Simulation summary

Calculations on MgGaAl14 in R-3m with SevenNet-0 (machine-learned potential) (remark: doubtful: it relaxed to a cell whose proportions differ from the given one's by over 8%) yield a volume of 17.0 Å³/atom.
With PBE, we obtain for tetragonal Al2CuNi in P4/mmm a volume of 12.6 Å³/atom.
Calculations on trigonal PdTe2 in P-3m1 with PBE yield a volume of 26.1 Å³/atom. In experiments on PdTe2 (P-3m1), the volume is 23.90 Å³/atom (113 K, diffraction).
With MACE-MPA-0 (machine-learned potential), we obtain for chalcopyrite AlAgS2 a volume of 21.8 Å³/atom. As measured, it has a volume of 20.80 Å³/atom (diffraction).
With r²SCAN, we obtain for Ta3NbP4 in C2 a volume of 15.8 Å³/atom.
With PBEsol, we obtain for rhombohedral ordered In1.5Al0.5O3 in R3 a volume of 11.5 Å³/atom.
Calculations on rhombohedral VF3 in R-3c with r²SCAN yield a volume of 12.3 Å³/atom. Measurements on VF3 (R-3c) find a volume of 12.95 Å³/atom (diffraction).
With r²SCAN, we obtain for cubic ordered Sc0.25Al0.75N in Pm-3m a volume of 9.2 Å³/atom.
With PET-OMAD-S (machine-learned potential), we obtain for Ti2NbRu3 in Cmmm a volume of 14.6 Å³/atom.
With PET-OMat-S (machine-learned potential), we obtain for rhombohedral GeSn2N4 in R3m a volume of 12.5 Å³/atom.
Calculations on CoNi2Cu in Pmm2 with PBEsol yield a volume of 10.6 Å³/atom.
With PBEsol, we obtain for cubic ordered Mo0.25W0.75 in Fm-3m a volume of 15.6 Å³/atom.
With PET-OMat-S (machine-learned potential), we obtain for orthorhombic NiGe in Pnma a volume of 13.6 Å³/atom. Experimentally, it has a volume of 13.40 Å³/atom (diffraction).
Calculations on monoclinic ordered Hf0.5Zr0.5O2 in P21/m with SevenNet-l3i5 (machine-learned potential) yield a volume of 11.5 Å³/atom.
With rev-vdW-DF2, we obtain for rhombohedral ordered In0.5Ga0.5S0.5Se0.5 in R3m a volume of 25.6 Å³/atom.
Calculations on Mg4SnPbO8 in F-43m with SevenNet-l3i5 (machine-learned potential) yield a volume of 12.0 Å³/atom.
Calculations on monoclinic ordered PdCd1.5Hg0.5Al in Pm with MACE-MPA-0 (machine-learned potential) yield a volume of 19.5 Å³/atom.
Calculations on trigonal Sn5SiGe6 in P31m with PET-OMat-S (machine-learned potential) yield a volume of 28.4 Å³/atom.
Calculations on MnBi2Se2Te2 in R-3m with CHGNet 0.3.0+D3(BJ) (machine-learned potential) yield a volume of 27.6 Å³/atom.
Calculations on Ni3Al2Sb2 in Cm with PBE yield a volume of 16.3 Å³/atom.
Calculations on Be2Zn3Se2Te3 in Cm with PET-MAD-S 1.6 (machine-learned potential) yield a volume of 23.9 Å³/atom.
Calculations on monoclinic ordered Al0.5In0.25Ga0.25Te0.375Se0.625 in Pm with LDA yield a volume of 27.3 Å³/atom.
Calculations on SrH2 in Fm-3m with r²SCAN yield a volume of 16.6 Å³/atom. Experiment gives SrH2 (Pnma) a volume of 14.93 Å³/atom (293 K, diffraction).
Calculations on zincblende HgSe in F-43m with PBEsol yield a volume of 29.0 Å³/atom. Experiment gives it a volume of 28.15 Å³/atom (diffraction).
Calculations on Mg2CdZn3O6 in P31m with r²SCAN+D3(BJ)-ATM yield a volume of 12.3 Å³/atom.
Calculations on Mg2Zn2S3Se in Amm2 with PBE yield a volume of 22.5 Å³/atom.
Calculations on monoclinic ordered In0.6Al0.2Ga0.2N in Cm with PET-OMAD-S (machine-learned potential) yield a volume of 13.5 Å³/atom.
With PET-MAD-S 1.6 (machine-learned potential), we obtain for trigonal ZrHfCN in P3m1 a volume of 12.3 Å³/atom.
Calculations on Sn7Ge in P-43m with PBE yield a volume of 35.1 Å³/atom.
With r²SCAN, we obtain for monoclinic ScYN2 in C2/m a volume of 13.1 Å³/atom.
With PBEsol, we obtain for monoclinic ordered Ta0.25Nb0.75As0.25P0.75 in Cm a volume of 15.9 Å³/atom.
Calculations on trigonal Ga6PN5 in P31m with PBE yield a volume of 13.0 Å³/atom.